DFT results

hcp scandium, P = 3 GPa; PBEsol; cell volume per atom 23 A^3/atom [expt.: Sc (P63/mmc) at ambient pressure: volume = 24.81 Å³/atom (diffraction)]
LaRu2P2 (I4/mmm); PBEsol; cell volume per atom 17 A^3/atom
zinc silicon nitride (P3m1, no. 156), (0001) plane strained biaxially by +1.5%; PBE; cell volume per atom 11 A^3/atom
C (R-3); SCC-DFTB (tight binding); cell volume per atom 6 A^3/atom [expt.: C (Fd-3m): volume = 5.67 Å³/atom (303 K, diffraction)]
NiRu (P4/mmm, no. 123); PBE; cell volume per atom 12 A^3/atom
Cs2Tl2I3Cl3 (R3m, no. 160), (0001) plane strained biaxially by -1%; SevenNet-l3i5 (machine-learned potential); cell volume per atom 45 A^3/atom
Pb6S5Se (P-3m1, no. 164); PBEsol; cell volume per atom 26 A^3/atom
PbMgSeTe (P3m1, no. 156); PET-OMat-S (machine-learned potential); cell volume per atom 38 A^3/atom
TiPt2Se6 (P-3m1, no. 164); rev-vdW-DF2; cell volume per atom 22 A^3/atom
lead zirconate titanate 50/50 (P4/mmm, no. 123); PBEsol; cell volume per atom 13 A^3/atom
SnGeSi2O8 (Imm2, no. 44), (010) plane strained biaxially by +2%; rigid-ion Morse (force field); cell volume per atom 10 A^3/atom
B2 WMo, initially P4/mmm; PET-OMat-S (machine-learned potential); cell volume per atom 16 A^3/atom
chalcopyrite lithium indium ditelluride, (001) plane strained biaxially by +1.5%; PBEsol; cell volume per atom 33 A^3/atom
cristobalite-type boron orthophosphate; PBEsol; cell volume per atom 11 A^3/atom [expt.: volume = 10.38 Å³/atom (diffraction)]
Pd4S5F3 (Imm2); PBE; cell volume per atom 20 A^3/atom
LiCo6P4 (P-6m2), -3% biaxial strain in the (11-20) plane; PBE; cell volume per atom 11 A^3/atom
ZrZn (Pm-3m, no. 221); optB88-vdW; cell volume per atom 18 A^3/atom [expt.: volume = 18.56 Å³/atom (diffraction)]
normal spinel nickel aluminum oxide, uniaxial strain ε = -1.5% along [110]; PBEsol; cell volume per atom 9 A^3/atom
BiGeSbTe4 (I-4m2, no. 119); LDA; cell volume per atom 31 A^3/atom
Pt3Pd2Ni3Si4 (Pm, no. 6), uniaxial strain ε = +0.5% along [001]; MACE-MPA-0 (machine-learned potential); cell volume per atom 13 A^3/atom
HfSiC2 (R3m, no. 160); PBE; cell volume per atom 13 A^3/atom
B2NAs (P-6m2, no. 187); LDA; cell volume per atom 13 A^3/atom
RuWCN (P-6m2, no. 187), P = 3 GPa; PET-OMat-S (machine-learned potential); cell volume per atom 10 A^3/atom
Na2HgGeO4 (Pmm2, no. 25), P = 1.5 GPa; SevenNet-0+D3(BJ) (machine-learned potential); cell volume per atom 12 A^3/atom
L10 NiCu (P4/mmm, no. 123), uniaxial strain ε = -1% along [110]; LDA; cell volume per atom 10 A^3/atom
CaMgCuS3 (P-6); PET-MAD-S 1.6 (machine-learned potential); cell volume per atom 21 A^3/atom
Mo6MnSe8 (R-3, no. 148); MACE-MPA-0 (machine-learned potential); cell volume per atom 20 A^3/atom
Ti2CS2 (I4/mmm, no. 139); PBE+D3(BJ); cell volume per atom 17 A^3/atom
europium(II) telluride (Fm-3m, no. 225), uniaxial strain ε = -2% along [111]; PET-OMat-S (machine-learned potential); cell volume per atom 35 A^3/atom [expt.: unstrained EuTe (Fm-3m): volume = 35.68 Å³/atom (diffraction)]
rock-salt PbTe (Fm-3m); revTPSS; cell volume per atom 34 A^3/atom [expt.: volume = 33.73 Å³/atom (diffraction)]
Ti2PN (P4/mmm, no. 123), P = 6 GPa; MACE-MPA-0 (machine-learned potential); cell volume per atom 12 A^3/atom
SnGe2SiO8 (C2, no. 5); PBE; cell volume per atom 16 A^3/atom